Calculated properties

Formula, Symmetry, System, Functional, Remark, Heat of formation [eV atom⁻¹], expt.
ZrSiC₂, P3m1, -, RPBE, doubtful: it includes the strain energy of another functional's geometry, 0.0, -
AgCu₃Ni₂Sn₂, Amm2, -, DFT (PBEsol), doubtful: it includes the strain energy of another functional's geometry, 0.0, -
Li₂NbOsO₆, R3, -, r2SCAN meta-GGA, doubtful: it includes the strain energy of another functional's geometry, -2.1, -
Zr3C2, P63/mmc, -, SCAN, doubtful: it includes the strain energy of another functional's geometry, -0.9, -
molybdenum monoarsenide, P6₃/mmc, -, MACE-MPA-0 (machine-learned potential), -, -0.2, -
Mo₄S₃Se₄Te, Cm, -, PBE+D3(BJ), -, -0.7, -
ErGd2Ni6Al9, P6/mmm, -, PBE+U, -, -0.6, -
Ba₂HfSnSe₆, P-3m1, -, SevenNet-l3i5 (machine-learned potential), -, -1.3, -
TiNbCSi, R3m, -, DFT (PBEsol), -, -0.7, -
NbTi₃O₈, P2/m, -, SevenNet-l3i5 (machine-learned potential), -, -2.9, -
CoNiO₂, P4/mmm, -, DFT (PBE), not the ground state; doubtful, -0.5, -
yttrium orthotantalate, P-4m2, -, WC, doubtful: it includes the strain energy of another functional's geometry, -3.3, "YTaO4 (M' monoclinic, P2/c): formation enthalpy -2067 kJ/mol (powder, 298 K, oxide melt solution calorimetry with literature oxide enthalpies)"
Ga₅Sb₃Bi₂, R3m, -, PET-OMat-S (machine-learned potential), -, -0.1, -
Zr₄TiO₁₀, R-3m, -, SevenNet-l3i5 (machine-learned potential), -, -3.2, -
Pb₂GeSn, P3m1, -, PET-MAD-S 1.6 (machine-learned potential), -, 0.2, -
GaAl4As5, Imm2, -, DFT-LDA, -, -0.4, -
Pt3CuAl4, R3, -, DFT (PBEsol), -, -0.9, -
La₂BiAl₃O₉, P-3m1, -, WC, doubtful: it includes the strain energy of another functional's geometry, -3.0, -
Sb₂SC, P6₃/mmc, -, DFT (PBE), doubtful: it includes the strain energy of another functional's geometry, 0.7, -
TaTi3Si3Ge, Pmm2, -, AM05, doubtful: it includes the strain energy of another functional's geometry, -0.5, -
PtPdSi, Pm, -, DFT-LDA, doubtful: it includes the strain energy of another functional's geometry, -0.7, -
rhombohedral perovskite potassium metaniobate, -, started as R3c, DFT-LDA, doubtful: it includes the strain energy of another functional's geometry, -2.9, "KNbO3 (orthorhombic perovskite, Amm2): formation enthalpy -1336 kJ/mol (powder, 298 K, oxide melt solution calorimetry with thermochemical cycle)"
Pb₂TiSnO₆, Pmm2, -, DFT (PBEsol), doubtful: it includes the strain energy of another functional's geometry, -1.9, -
SnGeS₂Se₂, -, free-standing 2D crystal, DFT-LDA, doubtful: it includes the strain energy of another functional's geometry, -0.3, -
Al4P3As, Amm2, -, WC, doubtful: it includes the strain energy of another functional's geometry, -0.6, -
Mn4N, P-43m, -, DFT-LDA, -, 0.0, "Mn4N (ε, Pm-3m): formation enthalpy -30.5 kcal/mol (298 K)"
TiNbN2, P4/mmm, -, DFT (PBEsol), -, -1.6, -
HfWC, P3m1, -, PET-OMAD-S (machine-learned potential), -, -0.5, -
HfSiC₂, P6₃mc, -, DFT-LDA, doubtful: it includes the strain energy of another functional's geometry, 0.0, -
NaLiSnMoO₆, R3, -, DFT (PBE), doubtful: it includes the strain energy of another functional's geometry, -1.8, -
aluminum orthoarsenate, I-4, -, r2SCAN meta-GGA, doubtful: it includes the strain energy of another functional's geometry, -2.1, AlAsO4 (P3121): formation enthalpy -1431.1 kJ/mol (298.15 K)
Na4Cd2CS2, P4/mmm, -, r2SCAN meta-GGA, -, -0.2, -